At the MACE-MPA-0 (machine-learned potential) level, NbZrBa2O6 (No. 123) shows a single-crystal elastic constant C44 of 63.70 GPa.
According to optB88-vdW, AgMo3 (No. 223) has a calculated band gap E_g of 0.00 eV.
At the DFT-LDA level, WAu2S4 (No. 12) shows a mean density of states in a window of roughly ±0.4 eV centred on E_F of 0.321 states/eV per atom.
At the PET-OMat-S (machine-learned potential) level, Mn5Si3 (No. 193) ((0001) biaxial strain, ε = -3%) shows an average volume per atom of 11.1 Å³ per atom. When unstrained Mn5Si3 (P63/mcm) is measured, the volume is 12.44 Å³/atom (diffraction).
According to PET-OMat-S+D3(BJ) (machine-learned potential), GaInSb2 (No. 26) (remark: without LO-TO splitting) has a top zone-centre optical mode of 207 cm⁻¹.
According to DFT-LDA, L12 GaFe3 (-0.8% axial strain in the [001] direction) has a magnetization M of 1.61 μ_B/atom.
At the DFT-LDA level, CdHgI4 (C2/m) (remark: without LO-TO splitting) shows a top zone-centre optical mode of 137 cm⁻¹.
At the DFT (PBE) level, HfGeO4 (No. 14) shows a lowest Γ-point phonon frequency excluding acoustic modes (imaginary reported as negative) of 65.08 cm⁻¹, a ⟨ε_∞⟩ of 4.758 and a n_avg (long-wavelength limit, mean over directions) of 2.181.
According to PBE+U, NiCu2NaF7 (No. 15) has a magnetization M of 0.00 μ_B/atom.
According to r2SCAN meta-GGA, 1T-NbTe2 (No. 164) (remark: doubtful: it includes the strain energy of another functional's geometry) has a formation energy per atom of -0.47 eV atom⁻¹.
At the PBE+D3(BJ) level, LuLaO3 (No. 156) ((0001) biaxial strain, ε = +1.2%) shows a calculated smallest direct gap of 4.480 eV. As measured, unstrained LuLaO3 (perovskite, Pnma) has an optical gap of 5.6 eV.
At the SCAN level, TaBiBa2O6 (No. 123) (remark: doubtful: it includes the strain energy of another functional's geometry) shows a formation energy per atom of -2.59 eV atom⁻¹.
At the LAK level, Ti2ZrN3 (No. 71) shows a calculated band gap E_g of 0.00 eV.
At the DFT (PBEsol) level, Ga3PAsSb (No. 8) shows a CBM effective mass of 0.04 m_0.
According to DFT-LDA, TaCr5N6 (Cm) (spins ferromagnetic) has a mean density of states in a window of roughly ±0.4 eV centred on E_F of 0.667 states/eV per atom and a largest atomic spin magnetic moment of 0.009 Bohr magnetons.
At the SevenNet-0 (machine-learned potential) level, AlIn2N3 (No. 186) shows a Hill-averaged shear modulus G_H of 60.40 GPa, a Young's modulus (Voigt–Reuss–Hill average) of 158.7 GPa, a single-crystal elastic constant C11 of 227.2 GPa, a single-crystal elastic constant C12 of 104.9 GPa, a single-crystal elastic constant C13 of 86.40 GPa and a single-crystal elastic constant C33 of 268.2 GPa.
At the optB88-vdW level, NbTaO5 (No. 1) (P1 chemical order, 33% hetero-pairs) (remark: doubtful: the cells may differ in a second way, such as a distortion that only some of them made, so their differences needn't come from the stated change) shows an average volume per atom of 14.1 Å³ per atom.
At the DFT (PBE) level, Ni3PtGe2Si2 (No. 6) ((100) biaxial strain, ε = +0.5%) shows a lattice parameter a of 5.402 Å, a b lattice parameter of 3.486 Å, a length of lattice vector c of 5.889 Å, a D_calc of 8.573 g/cm^3, an average nearest-neighbor distance of 2.366 Å and a minimum first-shell distance around Pt of 2.475 Å.
At the DFT-LDA level, Ti2NTe (No. 25) (lattice fixed to that of Hf2NTe) (remark: doubtful) shows a ⟨v_F⟩ of 1.917 10⁵ m/s.
According to DFT (PBEsol), AlSc3Zn2O8 (No. 166) ((0001) biaxial strain, ε = +2%) has a perpendicular strain ε_⊥ along the (0001) normal of -1.324 %.
At the r2SCAN meta-GGA level, PdPb2 (I4/mcm) (+4.5% biaxial strain in the (001) plane, other dimensions held) shows an average nearest-neighbor distance of 3.042 Å, a minimum first-shell distance around Pd of 2.954 Å and a longest center-to-vertex distance in the Pd coordination polyhedron of 3.086 Å.
At the DFT (PBE) level, gamma-TeO2 shows a longest center-to-vertex distance in the O coordination polyhedron of 2.102 Å.
According to PBE+SOC, HfZrN2 (No. 187) (lattice fixed to that of ZrTiN2) (remark: doubtful) has a ⟨v_F⟩ of 5.196 10⁵ m/s.
According to LDA (VWN), Mo (Fm-3m) has a mean density of states in a window of roughly ±0.2 eV centred on E_F of 1.277 states/eV per atom and a ⟨v_F⟩ of 5.373 10⁵ m/s.
According to rSCAN, VGe2Sb (No. 156) (remark: doubtful: it includes the strain energy of another functional's geometry) has a formation energy per atom of 0.31 eV atom⁻¹.
According to DFT (PBE), rutile (TiO2) ((001) biaxial strain, ε = +1.5%) has a perpendicular strain ε_⊥ along the (001) normal of -0.860 %.
At the MACE-MPA-0 (machine-learned potential) level, FeCoNiAl (P4mm) (+4.5% shear strain between [100] and [001]) shows a strain energy of 8.956 meV per atom and a shear component of the stress tensor of 5.382 GPa.
At the PET-OMat-S (machine-learned potential) level, ZrTaHfN3 (No. 156) (remark: without LO-TO splitting) shows a top zone-centre optical mode of 532 cm⁻¹.
At the DFT-LDA level, CdSnO2 (No. 11) shows an orientationally averaged effective hole mass (harmonic average) of 0.890 m_0.
According to r2SCAN meta-GGA, MoWN2 (No. 164) has a mean density of states in a window of roughly ±0.2 eV centred on E_F of 0.446 states/eV per atom and a ⟨v_F⟩ of 7.370 10⁵ m/s.
At the MACE-MPA-0 (machine-learned potential) level, Ga2AlP2As (P3m1) shows an average volume per atom of 21.7 Å³ per atom.
At the MACE-MPA-0 (machine-learned potential) level, Ni6FeMn (No. 123) shows an average volume per atom of 11.3 Å³ per atom.